First-principles data

crystal; space group; theory; remark; result; lab value
KYTe2; R-3m; hybrid DFT (HSE06); -; theoretical least direct gap 3.02 eV; -
Sr2Sn; Pnma; DFT (r2SCAN); -; theoretical least direct gap 0.52 eV; -
HgP; R-3m; DFT (r2SCAN); -; theoretical least direct gap 0.88 eV; -
FeTiTe; F-43m; hybrid DFT (HSE06); -; "theoretical least direct gap 2.63 eV; theoretical band gap with spin-orbit coupling 2.01 eV"; -
Mg4Mo2O9; C2/c; hybrid DFT (HSE06); -; "theoretical least direct gap 1.82 eV; theoretical band gap with spin-orbit coupling 1.78 eV"; -
Na4TiO4; Cmcm; hybrid DFT (HSE06); -; theoretical least direct gap 4.87 eV; -
CaCu2O4; I41/a; hybrid DFT (HSE06); -; "theoretical least direct gap 2.33 eV; density 5.01 g/cm³; energy above competing phases 29 meV/atom"; -
BaCaSn; Pnma; hybrid DFT (HSE06); -; theoretical least direct gap 0.69 eV; -
WO2Cl2; Pmc21; hybrid DFT (HSE06); -; theoretical least direct gap 3.32 eV; WO2Cl2 (Cc): band gap 2.8 eV (UV-vis diffuse reflectance)
Zn2SnS4; I-42m; hybrid DFT (HSE06); -; theoretical least direct gap 2.80 eV; -
Dy3GaO6; Cmc21; hybrid DFT (HSE06); 4f levels left out; theoretical least direct gap 5.46 eV; -
NdNiB5O10; P21/c; hybrid DFT (HSE06); 4f levels left out; theoretical least direct gap 5.36 eV; -
BaSrCaWO6; Cm; hybrid DFT (HSE06); -; theoretical least direct gap 4.50 eV; -
CdZn4O5; Cmc21; DFT (r2SCAN); -; theoretical least direct gap 0.88 eV; -
LiFeTiO4; Imma; r²SCANh; -; "theoretical least direct gap 2.62 eV; density 3.97 g/cm³; energy above competing phases 47 meV/atom"; -
MgMo2O7; P21/c; hybrid DFT (HSE06); -; "theoretical least direct gap 5.11 eV; theoretical band gap with spin-orbit coupling 5.11 eV"; -
Tl2CdSiTe4; I-42m; hybrid DFT (HSE06); -; "theoretical least direct gap 1.06 eV; theoretical band gap with spin-orbit coupling 0.83 eV"; -
Ba2InO3Br; P4/nmm; hybrid DFT (HSE06); -; "theoretical least direct gap 3.80 eV; theoretical band gap with spin-orbit coupling 3.26 eV"; -
NaNbO3; R3c; hybrid DFT (HSE06); -; "theoretical least direct gap 4.36 eV; theoretical band gap with spin-orbit coupling 4.34 eV; density 4.56 g/cm³; energy above competing phases 12 meV/atom"; "NaNbO3 (Pbcm): smallest direct gap 4.45 eV (295 K, spectroscopic ellipsometry), band gap 3.4 eV (photoconductivity); NaNbO3 (orthorhombic, Pbcm): density 4.55 g/cm³"
brownmillerite Ca2Al2O5; -; hybrid DFT (HSE06); -; theoretical least direct gap 5.31 eV; -
Gd2(CN2)NI; Cmmm; hybrid DFT (HSE06); -; "theoretical least direct gap 2.63 eV; theoretical band gap with spin-orbit coupling 2.62 eV"; -
ScVO3; Ibca; hybrid DFT (HSE06); -; "theoretical least direct gap 2.54 eV; density 4.32 g/cm³; energy above competing phases 11 meV/atom"; -
CaTi2SnO6; Pmn21; hybrid DFT (HSE06); -; theoretical least direct gap 2.07 eV; -
ZnP; Pbca; hybrid DFT (HSE06); -; theoretical least direct gap 1.82 eV; -
columbite-type MgNb2O6; -; HSEsol; -; "theoretical least direct gap 5.30 eV; density 5.11 g/cm³; energy above competing phases -53 meV/atom"; optical gap 4.2 eV (single crystal, 15 K, optical absorption edge), density 5.04 g/cm³ (columbite)
La2NiCoO6; R-3; hybrid DFT (HSE06); -; "theoretical least direct gap 2.37 eV; density 7.20 g/cm³; energy above competing phases 2 meV/atom"; -
CsSmCdTe3; Cmcm; HSE06+D3; 4f levels left out; "theoretical least direct gap 2.12 eV; theoretical band gap with spin-orbit coupling 1.76 eV"; -
ScAlN2; Pmc21; hybrid DFT (HSE06); -; "theoretical least direct gap 4.30 eV; density 3.43 g/cm³; energy above competing phases 195 meV/atom"; -
wurtzite-stannite Cu2MgSiSe4; -; hybrid DFT (HSE06); -; "theoretical least direct gap 2.11 eV; theoretical band gap with spin-orbit coupling 2.08 eV; density 4.61 g/cm³; energy above competing phases -16 meV/atom"; density 4.676 g/cm³ (orthorhombic, single crystal, calculated from X-ray cell)
Sr2Bi2Se5; Pnma; r²SCAN+rVV10; -; theoretical least direct gap 1.18 eV; -
Pb6GeO8; F-43m; hybrid DFT (HSE06); -; theoretical least direct gap 3.45 eV; -
Cu2GaBS4; I-4; hybrid DFT (HSE06); -; "theoretical least direct gap 3.10 eV; theoretical band gap with spin-orbit coupling 3.10 eV; density 4.23 g/cm³; energy above competing phases 9 meV/atom"; -